crystal	symmetry	case	theory	remark	result	expt.
Na2ZnSiS2Se2	Fmm2, orthorhombic	-1.2% biaxial strain in the (010) plane	WC	-	strain energy 2.101 meV/atom; average in-plane stress (tensile positive) -1.146 GPa	-
LaNiCuSi2	I-4m2, tetragonal	-	DFT-HSE06	-	calculated energy band gap 0.00 eV	-
Ge2C3	C2/m, monoclinic	-	DFT-HSE06	-	largest normal-mode wavenumber at the simulation cell's Brillouin-zone center 961.1 cm-1	-
In7PAs6	R3m, rhombohedral	-1% uniaxial strain along [11-20]	HISS	-	calculated energy band gap 0.90 eV	-
NaLiHgF6	P312, trigonal	-	PET-MAD-S 1.6 (machine-learned potential)	-	elastic constant C44 17.30 GPa; isotropic Poisson ratio (VRH) 0.319; longitudinal wave speed c_L in a polycrystal 3.279 km/s; S-wave velocity of the polycrystalline material 1.690 km/s; elastic-constant Debye temperature T_D 237.6 K	-
Mg4SnSiO8	F-43m	-	PET-OMAD-S (machine-learned potential)	-	volume per atom 10.4 A^3/atom	-
LaAuSi	I-4m2	-	MACE-MPA-0 (machine-learned potential)	-	elastic constant C44 27.69 GPa; isotropic Poisson ratio (VRH) 0.325; longitudinal wave speed c_L in a polycrystal 3.802 km/s; S-wave velocity of the polycrystalline material 1.935 km/s; elastic-constant Debye temperature T_D 225.1 K	-
Ga3NSb2	Pmm2, orthorhombic	on the lattice of Ga3NAs2	DFT (LDA)	-	electronic density of states near the Fermi level (within about 0.4 eV) 0.186 states/eV per atom	-
VPb2Br6	C2/m, monoclinic	on the lattice of VPb2I6	rVV10	-	net magnetic moment μ 0.33 μB/atom	-
ZrNbAl	P63/mmc, hexagonal	-	SCAN	-	electronic density of states near the Fermi level (within about 0.2 eV) 0.418 states/eV per atom	-
K2TlI3	Immm, orthorhombic	-	DFT-r2SCAN	-	total (electronic + ionic) dielectric constant 8.5	-
Pt2InF8	C2/m, monoclinic	+1% biaxial strain in the (010) plane	DFT-r2SCAN	-	electronic density of states near the Fermi level (within about 0.4 eV) 0.215 states/eV per atom	-
lead tetroxide	Pbam, orthorhombic	-	DFT (LDA)	without LO-TO splitting	highest optical phonon frequency at Γ 520 cm-1	Pb3O4 (minium, P42/mbc): highest zone-centre phonon = 548 cm⁻¹ (powder, 295 K, micro-Raman)
LuIn2Al	P4/mmm, tetragonal	-	HSE12s	without LO-TO splitting	highest optical phonon frequency at Γ 213 cm-1	-
Cu2CdSiSeTe3	Cm, monoclinic	-	GW (G₀W₀@HSE06)	-	calculated energy band gap 1.23 eV	-
Mn3FeAu2C2	Pm	-	r2SCAN+rVV10	doubtful: it includes the strain energy of another functional's geometry	enthalpy of mixing ΔH_mix from the R-3m end members Mn2AuC and Fe2AuC -2.788 meV/atom	-
ZrNbN2	P4/mmm, tetragonal	+3.38% shear strain between [110] and [001]	revTPSS	-	electronic density of states near the Fermi level (within about 0.2 eV) 0.448 states/eV per atom; Fermi velocity averaged over the Fermi surface 8.257 10⁵ m/s; strain energy 4.006 meV/atom; shearing stress (τ) 3.474 GPa	-
SrSnF6	P312, trigonal	-	DFT-PBEsol	-	lowest optical phonon frequency at Γ (imaginary shown as negative) 60.60 cm-1; mean electronic dielectric constant ε_∞ 2.062; directionally averaged long-wavelength refractive index 1.436; birefringence Δn (n_e − n_o) 0.023	-
La2SeSCl2	Pmn21	-	DFT-r2SCAN	-	total (electronic + ionic) dielectric constant 20.2	-
Zr2As2O	C2/m	-	DFT-HSE06	-	electronic density of states near the Fermi level (within about 0.2 eV) 0.123 states/eV per atom	-
CdBiO2I	I4mm	-	DD-r2SCANH	-	calculated E_g^dir 3.241 eV	CdBiO2I (alloy, I4/mmm): band gap = 2.52 eV (nanostructure, optical absorption edge)
NbIrPb	F-43m, cubic	-	TASK	-	electron effective mass 0.27 m_0	-
boron nitride	P-6m2, hexagonal	-	rev-vdW-DF2	-	volume per atom 8.9 A^3/atom	BN (F-43m): volume = 5.91 Å³/atom (diffraction)
Ti3NiRh2	P4/mmm, tetragonal	-	PET-OMat-S (machine-learned potential)	-	volume per atom 14.5 A^3/atom	-
CsBe4P3	P4/mmm, tetragonal	-1% uniaxial strain along [100]	LAK	-	strain energy 0.902 meV/atom; uniaxial stress σ (positive in tension) -1.649 GPa	-
ScGe2SbTe5	Cm, monoclinic	-	DFT-PBEsol	-	E_f -0.37 eV atom⁻¹	-
V4C3	C2/m, monoclinic	-	DFT-r2SCAN	-	ρ(300 K) 25.2 micro-ohm cm	-
Ba2SrS3	Immm, orthorhombic	-	DD-PBE0	-	calculated E_g^dir 3.950 eV	-
Na2LiAg3C6	R32, rhombohedral	-	r2SCAN+D3(BJ)-ATM+SOC	-	volume per atom 19.2 A^3/atom	-
Rb2NaAgTiTe4	C222, orthorhombic	-	DFT-r2SCAN	-	E_f -0.98 eV atom⁻¹	-
AlInGa4P4Sb2	C2, monoclinic	-	DFT-PBEsol	-	volume per atom 23.6 A^3/atom	-
D03 Fe3Ge	-	+2.4% uniaxial strain along [111], other dimensions held	r2SCAN+rVV10	-	net magnetic moment μ 1.81 μB/atom	unstrained Fe3Ge (Fm-3m): saturation moment per atom = 1.323 μB (saturation magnetisation)